Simulation summary

HfTiSi2N4O2 (space group P1) by SevenNet-l3i5+D3(BJ) (machine-learned potential) → bulk modulus B_0 101 GPa
marcasite FeTe2 by r²SCAN → theoretical density 8.127 g/cm^3, mean nearest-neighbour distance 2.554 Å, lattice constant a 5.245 Å, b-axis length 6.246 Å, length of lattice vector c 3.880 Å, mean bond length between the Te site and its 4 nearest neighbours 2.649 Å [experiment: density = 8.094 g/cm³ (frohbergite, X-ray), a = 5.26 Å (ε, oP6, on the paper's own axes)]
beta-Si3N4 (space group P63/m), +0.8% uniaxial strain along [0001] by PBE → lattice constant a 7.650 Å, length of lattice vector c 2.949 Å, theoretical density 3.118 g/cm^3, mean nearest-neighbour distance 1.744 Å, minimum distance from N to its nearest neighbors 1.742 Å, maximum first-shell N–neighbour separation r_max 1.754 Å [experiment: unstrained Si3N4 (β, P63/m): a = 7.608, c = 2.91 Å, density = 3.198 g/cm³ (powder, X-ray density, X-ray diffraction)]
CrNb2WN4 (space group P-3m1, #164) by LDA (remark: not the ground state; doubtful: it includes the strain energy of another functional's geometry) → E_f -1.08 eV per atom
CrTiP (space group P-62m, #189), at 20 GPa by r²SCAN → lattice constant a 6.234 Å, length of lattice vector c 3.129 Å, theoretical density 6.189 g/cm^3, mean nearest-neighbour distance 2.336 Å, minimum distance from P to its nearest neighbors 2.232 Å, maximum first-shell P–neighbour separation r_max 2.458 Å [experiment: CrTiP (P-62m) at ambient pressure: a = 6.4, c = 3.29 Å (diffraction)]
Sb2S3, 2D sheet by PET-MAD-S 1.6 (machine-learned potential) → lowest ω_opt(Γ) (< 0 if imaginary) 47.48 cm^-1
Sb2Se3, sheet by SevenNet-l3i5 (machine-learned potential) → E_f -0.26 eV per atom
Ba3SnO4, sheet, +2% uniaxial strain along a shortest lattice vector, other dimensions held by HSE06@PBE → calculated energy band gap 1.31 eV
Ba2CaTi3O9 (space group Cmmm) by MACE-MPA-0+D3(BJ) (machine-learned potential) → E_f -3.31 eV per atom
TiNbSr2O6 (space group P4/mmm, #123), +6.75% shear strain between [110] and [001] by PET-OMat-S (machine-learned potential) → energy difference ΔE with respect to the unstrained lattice 14.62 meV per atom, shear stress 5.348 GPa
Hf3BaO6 (space group P4/mmm, #123), on the lattice of BaTi3O6 by PBEsol → DOS near E_F (about ±0.2 eV) 0.453 states/eV per atom
Nb2CaSr3O9 (space group P-3m1, #164) by PBE → hole conductivity effective mass (directional harmonic mean) 1.684 mₑ
SnMgO3 (space group R3m, #160), +2% biaxial strain in the (0001) plane by rev-vdW-DF2 → lowest ω_opt(Γ) (< 0 if imaginary) 42.53 cm^-1
rhombohedral NbKO3 (space group R3m, #160), +0.8% biaxial strain in the (0001) plane by PET-OMAD-S (machine-learned potential) (remark: without LO-TO splitting) → highest phonon wavenumber at q = 0 (without LO–TO splitting) 549 cm^-1 [experiment: unstrained NbKO3 (R3m): highest zone-centre phonon = 600 cm⁻¹ (A1(TO) frequency)]
La2PbSnS6 (space group I4/m) by PBE → electron effective mass 0.88 mₑ
β-SnSe, +1.6% biaxial strain in the (010) plane by rev-vdW-DF2 (remark: without LO-TO splitting) → highest phonon wavenumber at q = 0 (without LO–TO splitting) 164 cm^-1
TaP (space group I41md) by PBE → bulk modulus B_0 205 GPa [experiment: bulk modulus = 225 GPa (synchrotron XRD in a diamond anvil cell)]
InSbSe2Te (space group R3m, #160), on the lattice of BiSbSe2Te by PBE+D3(BJ) → mean nearest-neighbour distance 2.845 Å, mean bond length between the In site and its 6 nearest neighbours 2.929 Å
HfSSe (space group P3m1) by PBE0@PBE → calculated minimum direct energy gap 3.213 eV
TiZrHfO6 (space group Imm2, #44) by PBEsol → calculated energy band gap 1.74 eV
Sr6Co3NiO12 (space group P1) by PBE+U → E_f -2.32 eV per atom
InScN2 (space group P3m1, #156) by PET-MAD-S 1.6 (machine-learned potential) → shear modulus (VRH average) 47.42 GPa, modulus of elasticity (Hill average) 127.1 GPa, elastic constant C11 220.8 GPa, elastic constant C12 115.8 GPa, elastic constant C13 105.9 GPa, elastic constant C33 139.6 GPa
Ti5SSe5Te4 (space group P3m1) by PBE+D3(BJ) → E_f -0.99 eV per atom
W (space group Fm-3m, #225) by rev-vdW-DF2 → DOS near E_F (about ±0.2 eV) 1.273 states/eV per atom, average Fermi velocity 4.854 10⁵ m/s
Si3Ge3N8 (space group Pm, #6), +1.2% biaxial strain in the (001) plane by PBE (remark: doubtful) → energy difference ΔE with respect to the unstrained lattice 3.807 meV per atom
La4Ni3O8 (space group I4/mmm), +1% biaxial strain in the (001) plane by PBE → (001) out-of-plane strain -0.591 %
Pt3Pd3FeMn (space group P2/m, #10) by PBEsol → theoretical density 14.78 g/cm^3, mean nearest-neighbour distance 2.705 Å, lattice constant a 5.438 Å, b-axis length 3.857 Å, length of lattice vector c 5.440 Å, lattice parameter β (conventional cell) 90.13 deg
SnSi3CGe3 (space group Pm, #6) by r²SCAN → volume per atom 19.8 A^3/atom
CuSiN2 (space group I-42d, #122), at 2.5 GPa by LDA → maximum spin magnetic moment on a single atom 0.173 μB
LuLaO3 (space group P3m1, #156), -1.2% biaxial strain in the (0001) plane by PBE → volume per atom 14.6 A^3/atom
Ga4InAs5 (space group Imm2, #44), +1% biaxial strain in the (001) plane by AM05 → energy difference ΔE with respect to the unstrained lattice 1.542 meV per atom, average in-plane stress (σ_xx + σ_yy)/2 (tensile > 0) 0.985 GPa
PbO (space group Fm-3m) by LDA → theoretical density 11.05 g/cm^3, mean nearest-neighbour distance 2.560 Å, lattice constant a 5.120 Å, mean bond length between the Pb site and its 6 nearest neighbours 2.560 Å [experiment: PbO (α, P4/nmm): density = 9.13 g/cm³]